Calculated properties

| Formula | Symmetry | Case | experiment | Functional | Remark | Result |
|---|---|---|---|---|---|---|
| L12 Pt3Fe | Pm-3m | - | volume 14.42 Å³/atom (diffraction) | DFT-r2SCAN | not the ground state | average volume per atom 14.7 A^3/atom |
| ordered Sn0.25Ge0.5Si0.25O2 | Immm | +4.5% [001] uniaxial strain | - | SevenNet-0 (machine-learned potential) | - | strain-induced change in total energy 18.09 meV atom⁻¹; longitudinal stress in uniaxial tension (+) or compression (−) 12.05 GPa |
| NbSiC2 | R3m | - | - | DFT-PBEsol | without LO-TO splitting | highest Γ-point phonon frequency 700 cm^-1 |
| ordered Mg0.125Cd0.125Zn0.75S | P-42m | - | - | SevenNet-0 (machine-learned potential) | - | G_VRH 26.91 GPa; Young's modulus E in the Hill approximation 71.11 GPa; elastic constant C11 88.99 GPa; elastic constant C12 54.97 GPa; elastic constant C13 54.87 GPa; elastic constant C33 88.40 GPa |
| Au2CuIn3 | P-3m1 | - | - | SevenNet-l3i5 (machine-learned potential) | - | G_VRH 11.50 GPa; Young's modulus E in the Hill approximation 32.64 GPa; elastic constant C11 75.13 GPa; elastic constant C12 62.86 GPa; elastic constant C13 56.47 GPa; elastic constant C33 111.6 GPa |
| RuCo2 | Amm2 | - | - | DFT (LDA) | - | electronic DOS in a window of about ±0.2 eV centered on the Fermi energy 1.340 states/eV per atom; DOS spin polarization near E_F 8.03 %; highest spin magnetic moment among all atomic sites 1.045 μ_B |
| AlB2-type HfB2 | P6/mmm | - | - | DFT-PBEsol | without LO-TO splitting | highest Γ-point phonon frequency 827 cm^-1 |
| MgSn3O4 | Cm | - | - | LAK | - | calculated minimum direct band gap 1.805 eV |
| Sr3VMoO7 | I4mm | - | - | DFT-PBE | doubtful | highest spin magnetic moment among all atomic sites 0.935 μ_B |
| CdMnSe2 | P3m1 | - | - | DFT-PBEsol | - | magnetic moment 1.25 μB/atom |
| Ge2ZrNbO6 | Pmm2 | - | - | DFT-PBEsol | - | average volume per atom 13.4 A^3/atom |
| cubic RbCdCl3 | Pm-3m | fixed CsCdCl3 cell | - | GW (G0W0@PBE) | - | calculated electronic band gap 3.42 eV |
| BAlAs2 | P-3m1 | - | - | MACE-MPA-0 (machine-learned potential) | - | average volume per atom 15.7 A^3/atom |
| L12 NbZn3 | Pm-3m | - | - | PET-OMAD-S (machine-learned potential) | - | G_VRH 70.76 GPa; Young's modulus E in the Hill approximation 180.4 GPa; elastic constant C11 204.4 GPa; elastic constant C12 97.99 GPa; elastic constant C44 85.65 GPa; ν (Hill average) 0.275 |
| ordered SnSe0.5Te0.5 | R-3m | fixed Pb2SeTe cell | - | PET-OMAD-S (machine-learned potential) | - | softest optical mode frequency at q = 0 (negative if unstable) -46.42 cm^-1 |
| NiBrI | R3m | +2% equibiaxial strain in (0001), other strain components zero | - | DFT (LDA) | - | magnetic moment 0.00 μB/atom |
| L11 PtCu | - | - | - | DFT-PBEsol | - | average band velocity magnitude at E_F 7.506 10⁵ m/s |
| InN | - | (11-20) biaxial strain, ε = -0.5% | - | PW91 | - | softest optical mode frequency at q = 0 (negative if unstable) 79.38 cm^-1 |
| TiMo | Cmmm | - | - | DFT-r2SCAN | doubtful: it includes the strain energy of another functional's geometry | ΔE_f -0.04 eV per atom |
| Co2Si | Fm-3m | ↑↓↑↓ spin stacking of (110) planes | - | DFT (LDA) | - | magnetic moment 0.00 μB/atom |
| BaSeO4 | F-43m | - | BaSeO4 (Pnma): formation enthalpy -1146.4 kJ/mol (single crystal, 298.15 K) | SevenNet-0 (machine-learned potential) | - | ΔE_f -1.54 eV per atom |
| SnPbSi | Pm | - | - | PET-MAD-S 1.6 (machine-learned potential) | - | bulk modulus B 46 GPa |
| ordered Mg0.25Zn0.75O | P3m1 | +1.6% equibiaxial strain in (0001), other strain components zero | Mg0.25Zn0.75O (alloy, P63mc): band gap 3.83 eV (film, optical absorption) | GW (G0W0@PBEsol) | - | calculated electronic band gap 2.44 eV |
| Hg2Mn2N | Cmmm | - | - | DFT (LDA) | - | magnetic moment 0.00 μB/atom |
| Zn3SeTe2 | C222 | - | - | DFT-r2SCAN | - | ΔE_f -0.48 eV per atom |
| RuMo2Si6 | P-3m1 | on the lattice of RuCo2Si6 | - | DFT-r2SCAN | - | average distance from each atom to its closest neighbor 2.307 Å; average distance from the Mo site to its 8 nearest neighbors 2.383 Å |
| Pb2CrMoO8 | I-4m2 | - | - | DFT-r2SCAN | doubtful | CBM effective mass 1.38 m0 |
| K2AuSbCl6 | Fm-3m | - | - | DFT-r2SCAN | - | density ρ 3.424 g/cm³; average distance from each atom to its closest neighbor 2.857 Å; lattice parameter along the a axis 10.57 Å; average distance from the Au site to its 6 nearest neighbors 2.653 Å |
| ScFeGe | P-62m | - | - | DFT-PBEsol | - | ΔE_f -0.61 eV per atom |
| ordered CuIn0.5Al0.5O2 | P-6m2 | - | - | MACE-MPA-0 (machine-learned potential) | - | average volume per atom 12.3 A^3/atom |
| PbZrO3 | Amm2 | +1.5% uniaxial strain along [010] | - | DFT-PBEsol | without LO-TO splitting | highest Γ-point phonon frequency 550 cm^-1 |
| Sc2InGaO6 | Cm | +0.75% uniaxial strain along [010] | - | DFT-r2SCAN | - | CBM effective mass 0.46 m0 |